Simulation summary

* Pb2SnS2Se (I4mm, #107), uniaxially strained by +0.5% along [100]: MACE-MPA-0 (machine-learned potential) V/N 28 Å³/atom
* HfSiO4 (P2, #3), uniaxially strained by -1.5% along [010]: GGA-PBEsol electron effective mass 0.61 m_e
* TiNiSi-type MnNiSi: GGA-PBEsol density of electronic states g(E) within roughly 0.4 eV on either side of the Fermi level 0.500 states/eV per atom, DOS spin polarization near E_F -39.33 %, maximum spin magnetic moment on a single atom 2.601 μB
* W3Ge2Si4 (Fmm2, #42), uniaxially strained by +2.4% along [010]: GGA-PBEsol strain energy 10.63 meV atom⁻¹, σ (uniaxial, tension positive) 9.947 GPa
* YGaGe (P-62m): AM05 (remark: doubtful) density of electronic states g(E) within roughly 0.2 eV on either side of the Fermi level 0.347 states/eV per atom
* HfTiFe2H2 (Amm2): GGA-PBE density of electronic states g(E) within roughly 0.2 eV on either side of the Fermi level 0.762 states/eV per atom, DOS spin polarization near E_F -12.54 %, maximum spin magnetic moment on a single atom 0.253 μB
* Mg3B2O6 (Pnnm), +0.75% biaxial strain in the (010) plane: PET-MAD-S 1.6 (machine-learned potential) strain energy 1.028 meV atom⁻¹, average in-plane normal stress (+ tensile, − compressive) 2.353 GPa
* ordered KTa0.5Nb0.5O3 (R3m, #160), -4.5% biaxial strain parallel to (11-20): r²SCAN (remark: doubtful) strain energy 64.71 meV atom⁻¹
* hexagonal close-packed Ru, shear strain of +1.12% between the [0001] and [1-100] directions: GGA-PBEsol lowest q = 0 optical phonon frequency ν_opt (minus sign if imaginary) 200.9 1/cm
* Cs2SiF6 (Fm-3m, #225), P = 10 GPa: GGA-PBEsol lowest q = 0 optical phonon frequency ν_opt (minus sign if imaginary) 103.0 1/cm
* ordered Si1.5Sn0.5C (P3m1, #156), P = 8 GPa: rev-vdW-DF2 length of lattice vector a 3.029 Å, cell length c 10.35 Å, ρ_calc 4.582 g/cm³, average nearest-neighbor distance ⟨d_NN⟩ 2.004 Å, shortest C–X distance (X in the first shell) 1.842 Å, longest C–X distance (X = first-shell neighbor) 1.898 Å
* C, isolated sheet, under an in-plane biaxial strain of +3.2%: GGA-PBE (remark: without LO-TO splitting) highest Γ-point phonon frequency 1384 1/cm
* ordered Hf0.5Zr0.5GeO4 (I-4, #82), +3% biaxial strain parallel to (100): LAK electron effective mass 0.88 m_e
* bismuth ruthenium aluminum oxide Bi2RuAlO6 (Fm-3m, #225), P = 8 GPa: GGA-PBEsol density of electronic states g(E) within roughly 0.2 eV on either side of the Fermi level 0.421 states/eV per atom, DOS spin polarization near E_F -14.54 %
* ruthenium cobalt nickel silicide RuCo2NiSi8 (R3m, #160): SCAN density of electronic states g(E) within roughly 0.4 eV on either side of the Fermi level 0.301 states/eV per atom
* ordered W0.5Mo0.5N (Pmm2, #25): GGA-PBEsol ΔE_f -0.4 eV/atom
* ordered Zr0.5Hf0.5O2 (P4/mmm, #123), keeping the ZrTiO4 lattice: GGA-PBEsol average nearest-neighbor distance ⟨d_NN⟩ 2.133 Å, average distance from the Hf site to its 8 nearest neighbors 2.131 Å
* ordered Hf0.5Zr0.5SnO4 (P422, #89): GGA-PBEsol electron effective mass 0.44 m_e
* sodium indium fluoride NaInF4 (R-3m, #166): HSE06@PBE calculated direct gap E_g,dir 6.618 eV
* Cr4CN3 (Pm-3m), at 7.5 GPa: r²SCAN (remark: doubtful) G_Hill 167.9 GPa, aggregate Young's modulus Y (VRH) 419.1 GPa, elastic tensor component C11 574.9 GPa, elastic tensor component C12 128.6 GPa, elastic tensor component C44 138.6 GPa, ν_VRH 0.248
* anduoite (RuAs2), uniaxially strained by +1.5% along [010]: GGA-PBEsol longest Ru–X distance (X = first-shell neighbor) 2.471 Å
* yttrium aluminum oxide YAlO3 (R-3c, #167), -0.5% biaxial strain parallel to (0001): GGA-PBEsol V/N 10 Å³/atom; vs experiment: unstrained YAlO3 (P63/mmc): volume = 12.34 Å³/atom (diffraction)
* tungsten molybdenum oxide WMoO5 (Amm2, #38): HSE calculated band-gap energy 0.0 eV
* Rh-Cu compound RhCu3 (Cmmm, #65), -1.5% biaxial strain parallel to (001): PET-OMAD-S (machine-learned potential) strain energy 4.676 meV atom⁻¹, average in-plane normal stress (+ tensile, − compressive) -4.194 GPa